DFT results

We ran HSE06 on rhombohedral ordered In0.625Ga0.375As in R3m and found that its V/N is 26.4 Å³ per atom.
When monoclinic ordered Cd0.5Hg0.5BiAs in Pm is calculated with PBEsol (remark: without LO-TO splitting), the top zone-centre optical mode is 156 1/cm.
We ran PBEsol on orthorhombic ordered Ga0.5Al0.5BP2 in Amm2 and found that its hole effective mass (harmonic mean over directions) is 0.272 m0, its Hill shear modulus is 78.54 GPa, its Young's modulus E in the Hill approximation is 192.4 GPa, its Poisson's ratio (Voigt–Reuss–Hill average) is 0.225 and its theoretical Vickers hardness (Hv, empirical model) is 11.86 GPa.
We ran MS2 on NaSrSeCl in R3m and found that its me* is 0.36 m0.
When chalcopyrite ZnGeAs2 in I-42d (under an applied pressure of 2 GPa) is calculated with LDA, the V/N is 21.1 Å³ per atom. In the lab, ZnGeAs2 (I-42d) at ambient pressure shows a volume of 22.40 Å³/atom (diffraction).
When monoclinic Mg6SSe5 in C2/m is calculated with r²SCAN+D4 (remark: doubtful), the me* is 0.31 m0.
When rhombohedral Bi2Sn3Sb6 in R3m is calculated with r²SCAN, the ρ is 7.323 g/cm^3, the mean nearest-neighbour distance is 3.009 Å, the lattice parameter a is 4.411 Å, the c-axis length is 60.74 Å and the mean first-shell distance ⟨R⟩ for the Sb site is 3.074 Å.
When monoclinic Li2TlRhO4 in P2/m is calculated with N12, the me* is 0.79 m0.
When Hf2CS in R3m is calculated with PET-OMat-S (machine-learned potential), the formation energy per atom is -1.34 eV atom⁻¹.
When trigonal TaPt2SSe5 in P3m1 is calculated with HSE06+D3(BJ), the calculated band gap is 0.00 eV.
When Ni3In2Au in P6/mmm is calculated with PBEsol, the formation energy per atom is -0.04 eV atom⁻¹.
We ran SOGGA on orthorhombic CaS3 in Aea2 and found that its hole effective mass (harmonic mean over directions) is 0.583 m0.